DFT results

| crystal | space group | system | measured | functional | remark | result |
|---|---|---|---|---|---|---|
| HfTiIr2Co2Ga2 | P-4m2 | on the lattice of HfMnIr2Co2Ga2 | - | hybrid DFT (HSE06) | - | theoretical band gap 0.0 eV |
| KAuCl4 | C2/c, #15 | - | KAuCl4 (P21/c): formation enthalpy -609 kJ/mol (isoperibol solution calorimetry) | MACE-MPA-0 (machine-learned potential) | - | energy of formation -1.1 eV per atom |
| Zr2TiV6Mn3 | Immm, #71 | -1% [001] uniaxial strain | - | hybrid DFT (HSE06) | - | volume 14 Å³ per atom |
| θ-Al2Cu | I4/mcm, #140 | [100] axis strained by -2.25%, remaining dimensions unchanged | - | OFR2 | - | density of states within about 0.2 eV of the Fermi level 0.333 states/eV per atom |
| CoAg3Au3In5 | P3m1, #156 | - | - | N12 | - | volume 21 Å³ per atom |
| PtRhCo8 | P4/m, #83 | biaxially strained by +3% in the (001) plane | - | MS1 | - | density of states within about 0.2 eV of the Fermi level 0.678 states/eV per atom; spin polarisation near the Fermi level -53.27 %; largest spin moment on one atom 1.937 μB |
| ordered Ga0.5Al0.5P0.5Sb0.5 | P3m1, #156 | [0001]–[11-20] shear strain: +1.12% | - | DFT (r2SCAN) | - | mean distance to the nearest neighbour 2.452 Å; shortest distance from Ga to its first shell of neighbours 2.471 Å; longest distance from Ga to its first shell of neighbours 2.649 Å |
| Fe10Si | C2/m, #12 | FM spin arrangement | - | mBEEF | - | net moment 2.2 μB per atom |
| Zn4HgSeTe4 | I4mm | - | - | r2SCAN+rVV10 | - | theoretical band gap 0.0 eV |
| ZnIr2Ge | Fm-3m, #225 | - | - | DFT (LDA) | - | energy of formation -0.3 eV per atom |
| FePtNiCu | I-4m2 | - | - | DFT (PBEsol) | - | net moment 1.0 μB per atom |
| Fe5Sn | P-3m1, #164 | biaxially strained by -3% in the (0001) plane | - | DFT (PBEsol) | - | strain normal to the (0001) plane 2.750 % |
| Cd2Pb3O8 | C2/m, #12 | - | - | PET-OMat-S (machine-learned potential) | - | bulk modulus 86 GPa |
| CoTi2S4 | C2/m, #12 | - | - | DFT (PBEsol) | - | volume 15 Å³ per atom |
| Ti2Cu3 | P4/nmm, #129 | - | - | DFT (PBEsol) | - | density of states within about 0.2 eV of the Fermi level 0.484 states/eV per atom; spin polarisation near the Fermi level -4.43 %; largest spin moment on one atom 0.240 μB |
| NaAu2PO4 | I-42m, #121 | - | - | hybrid DFT (HSE06) | doubtful | theoretical band gap 0.2 eV |
| CaLaPt2Ni6B2 | P6/mmm, #191 | biaxially strained by -2% in the (0001) plane | - | DFT (PBEsol) | - | volume 13 Å³ per atom |
| Gd2Ti2O7 | C2/m, #12 | - | Gd2Ti2O7 (cubic pyrochlore, Fd-3m): band gap 3.5 eV | hybrid DFT (HSE06) | - | theoretical band gap 5.5 eV |
| YbGa2P2 | P-3m1, #164 | - | - | mBEEF | - | density of states within about 0.2 eV of the Fermi level 0.248 states/eV per atom |
| CB4Cl6O | R3m, #160 | - | volume 22.69 Å³/atom (292 K, diffraction) | PET-OMAD-S+D3(BJ) (machine-learned potential) | - | volume 21 Å³ per atom |
| Mg2BeCd3Te6 | P3m1, #156 | - | - | r2SCANh | - | theoretical band gap 2.1 eV |
| InPbTe2 | P4/mmm, #123 | at the lattice parameters of InGeTe2 | - | DFT (PBEsol) | - | density of states within about 0.2 eV of the Fermi level 0.373 states/eV per atom; mean Fermi velocity 6.589 10⁵ m/s |
| FeCo9Pd2 | P3m1, #156 | - | - | DFT (LDA) | - | density of states within about 0.4 eV of the Fermi level 1.172 states/eV per atom; spin polarisation near the Fermi level -32.73 %; largest spin moment on one atom 2.434 μB |
| MnFe2PtNi2 | P4mm, #99 | - | - | MACE-MPA-0 (machine-learned potential) | - | volume 13 Å³ per atom |